DFT results

Calculations on the Y-Zr-Al compound YZr₃Al₈ (R3m) with DFT (PBEsol) (remark: doubtful) yield an electron-phonon resistivity at 300 K of 35.4 μΩ-cm. Calculations on hafnium niobium titanium nitride (HfNbTi₂N₂) (Pm) with DFT (PBEsol) yield an electron-phonon resistivity at 300 K of 38.1 μΩ-cm. Calculations on the Zr-Nb-Mo-Cu compound ZrNbMoCu (F4̄3m) (cell parameters taken from ZrNbMoIr) with DFT (PBEsol) yield an electron-phonon resistivity at 300 K of 28.4 μΩ-cm. Calculations on zirconium tantalum aluminum carbide (ZrTa₂AlC₂) (P6₃/mmc) with DFT (PBEsol) yield an electron-phonon resistivity at 300 K of 17.8 μΩ-cm. Calculations on the Ir-Cu-Al compound IrCuAl₂ (Cmme) with DFT (PBEsol) (remark: doubtful) yield an electron-phonon resistivity at 300 K of 26.5 μΩ-cm. Calculations on the Ti-W-Al compound Ti₂WAl₃ (P3̄m1) with DFT (PBEsol) yield an electron-phonon resistivity at 300 K of 26.9 μΩ-cm. With DFT (PBEsol), we obtain for ordered ScSe₀.₅S₀.₅ (R3̄m) an electron-phonon resistivity at 300 K of 35.6 μΩ-cm. With DFT (PBEsol), we obtain for IrCu2Al3 (Cmmm) an electron-phonon resistivity at 300 K of 13.2 μΩ-cm. Calculations on barium palladium phosphide (BaPdP) (P6₃/mmc) (cell parameters taken from BaCuP) with r2SCAN meta-GGA yield an electron-phonon resistivity at 300 K of 31.1 μΩ-cm. With DFT (PBEsol), we obtain for the Hf-Pt-Ni compound HfPt₂Ni (P4/mmm) an electron-phonon resistivity at 300 K of 10.0 μΩ-cm. With r2SCAN meta-GGA, we obtain for ordered Ba₂Sb₀.₅As₀.₅ (P4/mmm) an electron-phonon resistivity at 300 K of 65.3 μΩ-cm. With r2SCAN meta-GGA, we obtain for Sr2ZnIn3 (Cm) (on the lattice of Sr2MgIn3) an electron-phonon resistivity at 300 K of 44.1 μΩ-cm. Calculations on the Ca-La-Ir-Zn compound CaLaIrZn (Amm2) with r2SCAN meta-GGA yield an electron-phonon resistivity at 300 K of 39.8 μΩ-cm. Calculations on CuAsS (Pmn2₁) with DFT (PBEsol) yield an electron-phonon resistivity at 300 K of 41.3 μΩ-cm. With DFT (PBEsol), we obtain for hafnium zirconium oxide (HfZrO) (P3m1) ([0001]–[11̄00] shear strain: +2.4%) (remark: doubtful: the k-mesh, or the interpolation on it, may be too coarse) an electron-phonon resistivity at 300 K of 24.6 μΩ-cm. With r2SCAN meta-GGA, we obtain for Ti3Ru4Cu (Pmmm) (on the lattice of Ti3Ru4Al) an electron-phonon resistivity at 300 K of 28.8 μΩ-cm. With DFT (PBEsol), we obtain for NbMoCN (P6̄m2) an electron-phonon resistivity at 300 K of 47.6 μΩ-cm. With DFT (PBEsol), we obtain for Hf₃ZrCN₃ (Pmmm) an electron-phonon resistivity at 300 K of 12.1 μΩ-cm. With r2SCAN meta-GGA, we obtain for the Y-Pt-Ag compound Y₂PtAg (P4/mmm) an electron-phonon resistivity at 300 K of 20.8 μΩ-cm. Calculations on TiAs (P4/nmm) with DFT (PBEsol) yield an electron-phonon resistivity at 300 K of 24.8 μΩ-cm. As measured, TiAs (P63/mmc) has a resistivity of 430 μΩ cm (powder, 300 K, four-lead). Calculations on PdNiIn3 (P3m1) with DFT (PBEsol) yield an electron-phonon resistivity at 300 K of 8.3 μΩ-cm. Calculations on Ti2MoGe2Si4 (C222) with r2SCAN meta-GGA yield an electron-phonon resistivity at 300 K of 18.7 μΩ-cm. With r2SCAN meta-GGA, we obtain for yttrium hafnium nitride (YHf₂N₃) (P3̄m1) an electron-phonon resistivity at 300 K of 15.3 μΩ-cm. Calculations on CsCl-type ruthenium monosilicide with r2SCAN meta-GGA yield an electron-phonon resistivity at 300 K of 4.3 μΩ-cm.